monoclinic Fe2RhPt2 (space group C2/m, No. 12) by r²SCAN → magnitude of the spin contribution to the iron magnetic moment in the presence of SOC 3.33 μB, magnitude of the spin contribution to the rhodium magnetic moment in the presence of SOC 0.81 μB, magnitude of the spin contribution to the platinum magnetic moment in the presence of SOC 0.41 μB, total spin moment (SOC included) 8.00 μB per formula unit
triclinic P5N5Br10 (space group P-1, No. 2) by r2SCAN+rVV10 shifted to the HSE06 gap → refractive index extrapolated to infinite wavelength 1.86, electronic contribution to the dielectric constant 3.47, refractive index at 589 nm 1.91, long-wavelength birefringence 0.111, birefringence (λ = 589 nm) 0.122, Abbe value 29 [measured: P5N5Br10 (Pnma): refractive index = 1.72 (single crystal, least principal value)]
Na3DyCl6 (space group P21/c) by r2SCAN+rVV10 shifted to the HSE06 gap → refractive index extrapolated to infinite wavelength 1.67, electronic contribution to the dielectric constant 2.80, refractive index at 589 nm 1.70, long-wavelength birefringence 0.007, birefringence (λ = 589 nm) 0.008, Abbe value 44
monoclinic Bi2Pd3O8 (space group C2/m, No. 12) by r²SCAN → electron effective mass for density of states calculations 1.1 m₀, conduction-band effective DOS at 300 K 2.7e+19 per cm³, energy offset of the next same-spin conduction band 0.25 eV, hole mass 1.2 m₀, hole density-of-states effective mass 1.4 m₀, N_v at 300 K 4.2e+19 per cm³
hexagonal Ho5Si3C (space group P6_3/mcm, No. 193) by r²SCAN → average atomic basin volume of holmium from Bader analysis 16.8 Å^3, average atomic basin volume of silicon from Bader analysis 31.2 Å^3, average atomic basin volume of carbon from Bader analysis 16.6 Å^3
monoclinic Rb2PaCl7 (space group C2/c, No. 15) by r2SCAN+rVV10 → band center ε_3p − E_VBM of occupied Cl states -1.56 eV
monoclinic Rb3Tl2NpSe6 (space group C2/m, No. 12) by r2SCAN+rVV10 → 5f orbital population per Np atom (occupied states) 3.9, centre of gravity of the occupied Np 5f states with respect to the Fermi energy -1.28 eV, 4p orbital population per Se atom (occupied states) 4.7, centre of gravity of the occupied Se 4p states with respect to the Fermi energy -2.12 eV
Zr4ZnAs (space group P4/mcc) by r²SCAN → E_f -0.61 eV per atom
orthorhombic Ba2YInSe5 (space group Cmc2_1, No. 36) by GW (G₀W₀@r2SCAN) → computed band gap 2.52 eV [measured: band gap = 2.31 eV (powder, diffuse reflectance)]
cubic ZrCuAgZn (space group F-43m, No. 216) by r²SCAN → imaginary part of the interband dielectric function at 3 eV 9.1, imaginary part of the interband dielectric function at 5 eV 15
hexagonal Mo4InAlC2 (space group P-6m2, No. 187) by r²SCAN → ħω_p 4.66 eV, RMS Fermi velocity 4.64 ×10⁵ m/s, ρλ 11.3 ×10⁻¹⁶ Ω m², min. plasma freq. 1.59 eV, max. plasma freq. 5.60 eV, figure of merit ρλ along the optimal transport axis 7.92 ×10⁻¹⁶ Ω m²
orthorhombic Y5Si2As2 (space group Cmce, No. 64) by r²SCAN → stiffness matrix element C11 164 GPa, stiffness matrix element C12 41.6 GPa, stiffness matrix element C13 43.3 GPa, stiffness matrix element C22 157 GPa, stiffness matrix element C23 25.8 GPa, stiffness matrix element C33 156 GPa
TaAuZn (space group P4/nmm) by r²SCAN → imaginary part of the interband dielectric function at 3 eV 16, imaginary part of the interband dielectric function at 5 eV 8.7
tetragonal Ti5Fe4Pt (space group P4/mmm, No. 123) by r²SCAN → optical absorption per unit volume of a small spherical particle in water between 400 and 700 nm 13 μm²/μm³, optical absorption per unit volume of a small spherical particle in water between 700 and 1350 nm 5.5 μm²/μm³
Ga2Te2S (space group Cc) by r2SCAN+rVV10 → formation energy relative to the convex hull 52 meV/atom, cohesion energy 3.31 eV per atom, ρ 4.93 g/cm3, ΔH_f (incl. SOC) -0.479 eV per atom
monoclinic Cs2CuAsO4 (space group P2_1/m, No. 11) by r²SCAN → electron effective mass for density of states calculations 0.64 m₀, conduction-band effective DOS at 300 K 1.3e+19 per cm³, splitting between the lowest and second-lowest conduction bands 0.90 eV, hole mass 2.0 m₀, hole density-of-states effective mass 6.3 m₀, N_v at 300 K 4e+20 per cm³
triclinic C22H10N8PtS8 (space group P-1, No. 2) by r2SCAN+rVV10 → hole mass 4° off [1−10] 1.6 m₀, hole effective mass at 21 degrees from the crystallographic a direction 19 m₀
triclinic C12H14N10O (space group P-1, No. 2) by r2SCAN+rVV10 → computed band gap 3.28 eV
CsGaThS4 (space group P21/m) by r2SCAN+rVV10 shifted to the HSE06 gap → refractive index n for 589 nm light polarised almost normal to the a–b plane 2.31, refractive index along the b axis at 589 nm 2.40, refractive index at 589 nm in a direction 7° from the a axis 2.44
K2CrS3 (space group C2/c) by r2SCAN+rVV10 → mean atomic volume 24.9 Å³ per atom
tetragonal NiRhTeO6 (space group P4_2nm, No. 102) by HSE → computed band gap 1.50 eV
MgP2 (space group P21/c) by r2SCAN shifted to the HSE06 gap → index of refraction at 589 nm for light polarized 5° from the c-axis 2.67, refractive index along the b axis at 589 nm 2.77, principal refractive index at 589 nm (axis close to the bc-plane normal) 2.78
CaAu4Ge2 (space group C2/m) by r²SCAN → stiffness matrix element C46 0.3 GPa
triclinic Mn2IrS6 (space group P-1, No. 2) by r2SCAN+rVV10 → hole density-of-states effective mass 1.4 m₀, N_v at 300 K 4e+19 per cm³, splitting between the top valence band and the next same-spin band 0.07 eV